crystal & space group & case & expt. & method & remark & result \\
\hline
PbIn2Te4 & I422 & - & - & DSH & - & calculated band-gap energy 1.16 eV \\
CO2-III & Cmce & - & - & r²SCAN+D3(BJ) & - & electron effective mass m* 0.71 m_e \\
Ba2FeZnN & P4/mmm & - & - & rev-vdW-DF2 & not the ground state; doubtful & E$_{form}$ -0.35 eV atom⁻¹ \\
chalcopyrite AgGaS2 & I-42d & +1.6% biaxial strain in the (100) plane, other dimensions held & - & HSE06 & - & electron effective mass m* 0.19 m_e \\
Cd$_{4}$SSe$_{2}$Te & P$\bar{4}$m2, No. 115 & - & - & HSE06 & - & calculated minimum direct energy gap 1.353 eV \\
HfS$_{3}$ (hafnium trisulfide) & P2$_{1}$/m, No. 11 & -3% axial strain in the [100] direction & HfS3 (P21/m): a = 5.092, b = 3.595, c = 8.967 Å (diffraction, on the paper's own axes); unstrained HfS3 (P21/m): density = 5.7 g/cm³ & HSE06+D3 & - & lattice parameter a 4.926 Å; b-axis lattice constant 3.592 Å; unit cell dimension c 9.161 Å; ρ 5.664 g/cm^3; average nearest-neighbor distance 2.315 Å; shortest S–neighbor distance in the first coordination shell 2.053 Å \\
intermetallic Cd$_{6}$Co & R$\bar{3}$, No. 148 & - & - & HSE12s & doubtful & volume per atom 20.7 Å3/atom \\
ordered Cs$_{0.5}$Rb$_{0.5}$F$_{2}$ & C2/m, No. 12 & - & - & PBEsol & - & volume per atom 18.8 Å3/atom \\